First-principles data

1. Pbcn W2C(010) on Fm-3m Cu(111), fit 3: r2SCAN+rVV10 work of separation 4.06 J/m², shortest distance across 2.09 Å, contact potential -0.208 eV
2. lanthanum monosilicide (space group Cmcm): DFT-r2SCAN volume 25.9 Å³ per atom [measured: LaSi (Pnma): volume = 25.16 Å³/atom (diffraction)]
3. Pd(100) [Fm-3m] on a Sr2TiO4(001) [I4/mmm] substrate: r2SCAN+rVV10 (remark: this method failed a lab check: work of separation) work of separation 1.33 J/m²
4. I-43m Pd16S7(110) on Pnma ThSe2(100): r2SCAN+rVV10 with HSE06 band edges (remark: this method failed a lab check: a barrier's change between two metals on one substrate) electron barrier 0.104 eV, hole barrier 0.947 eV
5. Ba2SnO4(001) [I4/mmm] on a BaTiO3(110) [P4mm] substrate, coincidence cell 2: r2SCAN+rVV10 work of separation 0.616 J/m², shortest distance across 2.56 Å, interface dipole -1.27 eV
6. Fm-3m Au(110) on P63/mmc MnTe(0001): r2SCAN+rVV10 shortest distance across 2.67 Å, interface dipole -0.254 eV
7. Au(111) [Fm-3m] on a SrAgP(0001) [P6_3/mmc] substrate: r2SCAN+rVV10 shortest distance across 2.39 Å, interface dipole 0.499 eV
8. BPO4(100) [I-4] on an InGaSb2(100) [P-4m2] [zincblende (110)] substrate: r2SCAN+rVV10 work of separation 0.785 J/m², shortest distance across 1.94 Å, interface dipole 1.84 eV
9. MoGe2(101) [Pnma]/CdS(110) [F-43m] interface: r2SCAN+rVV10 with HSE06 band edges (remark: this method failed a lab check: a barrier's change between two metals on one substrate) electron barrier 0.261 eV, hole barrier 1.85 eV
10. Cu(111) [Fm-3m] on a BaAu2O4(110) [I4_1/a] substrate: r2SCAN+rVV10 (remark: this method failed a lab check: work of separation) work of separation 2.02 J/m²
11. InGaP2(110)/Pd interface: r2SCAN with HSE06 band edges (remark: this method failed a lab check: a barrier's change between two contacts on one III–V crystal; this method failed a lab check: a barrier's change between two nitrides or other such compounds on Si or Ge) electron barrier 0.954 eV, hole barrier 0.779 eV
12. Ti(0001) [P6_3/mmc] on a Ba3MgNb2O9(0001) [P-3m1] substrate: r2SCAN+rVV10 shortest distance across 1.96 Å, interface dipole 3.83 eV
13. CaI2(0001) [P-3m1] on a SnO2(110) [P4_2/mnm] substrate: r2SCAN+rVV10 work of separation 0.251 J/m², shortest distance across 3.08 Å, interface dipole -0.457 eV
14. Pt(110) [Fm-3m] on a La2O3(110) [Ia-3] substrate: r2SCAN+rVV10 shortest distance across 2.06 Å, interface dipole 3.13 eV
15. Ag(111) [Fm-3m]/ZnSnSb2(110) [I-42d] interface, coincidence cell 3: r2SCAN+rVV10 with HSE06 band edges (remark: this method failed a lab check: a barrier's change between two metals on one substrate) electron barrier 0.286 eV, hole barrier 0.0765 eV
16. LaRhO3(001) [Pnma] on an AlInP2(112) [P-4m2] [zincblende (110)] substrate, coincidence cell 2: r2SCAN+rVV10 work of separation 2.26 J/m², shortest distance across 1.86 Å, interface dipole -0.899 eV